Simulation summary

## Sb2 Se1 Te2 (Cm)
HSE06 results
calculated smallest direct gap: 0.378 eV
expt.: Sb2 Se1 Te2 (alloy, R-3m): band gap 0.38 eV (4.2 K, infrared transmission)

## GaCl2 (Pnna)
PBE results
calculated smallest direct gap: 3.524 eV

## GaAl2Sb3 (P3m1)
HSE06@PBE results
calculated smallest direct gap: 0.964 eV

## Mo3S4Se2 (Cm), sheet, 2 layers
HSE06@PBE results
calculated smallest direct gap: 2.097 eV

## SnSeS (Imma), (110) surface, 10.6 Å film
PBEsol results
calculated smallest direct gap: 0.510 eV

## β-Si3N4(0001), 5.8 Å thick film
HSE06 results
calculated smallest direct gap: 3.678 eV
expt.: bulk Si3N4 (Fd-3m): band gap 5.05 eV

## Cd1 Se2 Zn1(010) (Cm), 8.3 Å thick film
PBE0@PBE results
calculated smallest direct gap: 3.344 eV
expt.: bulk Cd1 Se2 Zn1 (alloy, F-43m): band gap 2.1 eV (experimental value quoted from Adachi's 2009 compilation)

## S3 Se1 Sn2 (Pm), ultrathin sheet, thickness 1 layer
LDA (VWN) results
calculated smallest direct gap: 0.986 eV

## F3 Lu1(11-20) (P-3m1), 3.9 Å thick film
HSE06@PBE results
calculated smallest direct gap: 9.977 eV

## As1 F6 Na1(001) (Fm-3m), 8.1 Å thick film
LDA results
calculated smallest direct gap: 5.121 eV

## PbSn3O4 (Pmm2), sheet, 2 layers
HSE06 results
calculated smallest direct gap: 2.388 eV

## Ge2 Se1 Sn1 Te2 (P3m1)
PBEsol results
calculated smallest direct gap: 0.325 eV

## WMoS3Se (Cm), sheet, 2 layers
HSE06@PBE results
calculated smallest direct gap: 1.919 eV

## H1 Li4 N1(001) (I4_1/a), 9.8 Å thick film
PBE0@PBE results
calculated smallest direct gap: 2.767 eV

## O2 Sr1 Zn1(001) (Pnma), 11.3 Å thick film
PBEsol results
calculated smallest direct gap: 1.881 eV
expt.: O2 Sr1 Zn1 (Pnma): band gap 3.95 eV (nanostructure, optical absorption edge)

## As2 Ga3 N1(100) (Imm2), 7.6 Å thick film
PBE results
calculated smallest direct gap: 1.177 eV

## WMoS2Se2 (Cm)
LDA results
calculated smallest direct gap: 1.329 eV
expt.: WMoS2Se2 (alloy, P63/mmc): optical gap 1.74 eV (nanostructure, UV-Vis absorbance)

## trigonal Te (P3121)
HSEsol results
calculated smallest direct gap: 0.540 eV
expt.: band gap 0.33 eV (0 K)

## Al1 Ga1 N2(11-20) (R3m), 9.5 Å thick film
HSE06@PBE results
calculated smallest direct gap: 3.327 eV

## rutile GeO2(110) (P4_2/mnm), 6.3 Å thick film
PBEsol results
calculated smallest direct gap: 1.756 eV
expt.: bulk GeO2 (rutile, P42/mnm): band gap 4.68 eV

## Ge4Si (C2/m), (001) surface, 11.0 Å film, hydrogen-capped
LDA results
calculated smallest direct gap: 1.149 eV
expt.: Si0.2Ge0.8 (hexagonal (lonsdaleite, 2H) random alloy, P63/mmc): band gap 0.57 eV (nanostructure, 4 K, photoluminescence)

## Al5 As6 In1(010) (Cm), 6.1 Å thick film
r2SCAN results
calculated smallest direct gap: 0.642 eV

## cubic InP(110) (F-43m), 8.3 Å thick film
HSE06@PBE results
calculated smallest direct gap: 1.935 eV
expt.: bulk InP (zincblende, F-43m): band gap 1.34 eV (300 K, direct)

## BaCa2S3 (P-3m1), (11-20) surface, 8.3 Å film
PBE+D3(BJ) results
calculated smallest direct gap: 2.385 eV

## BiSbTe3 (R3m)
optB86b-vdW results
calculated smallest direct gap: 0.259 eV

## Ba1 C1 O3(001) (Pnma), 17.7 Å thick film
HSE06@PBE results
calculated smallest direct gap: 4.943 eV

## Hf1 O2, slab model of the (001) surface, approximately 13 Å thick
HSE06@PBE results
calculated smallest direct gap: 5.542 eV

## Hf1 O4 Si1(010) (Cmmm), 9.8 Å thick film
r2SCANh results
calculated smallest direct gap: 2.504 eV

## Al1 In1 O3 (P6_3/mmc)
LDA results
calculated smallest direct gap: 2.564 eV

## O6 Sn1 Sr2 Ti1(100) (I4/m), 8.4 Å thick film
HSEsol results
calculated smallest direct gap: 3.929 eV

## As2 B1 Ga1(11-20) (R3m), 3.7 Å thick film
LDA results
calculated smallest direct gap: 1.430 eV

## F1 K1(110) (Fm-3m), 9.4 Å thick film
HSE06@PBE results
calculated smallest direct gap: 6.639 eV
expt.: bulk F1 K1 (Fm-3m): band gap 10.8 eV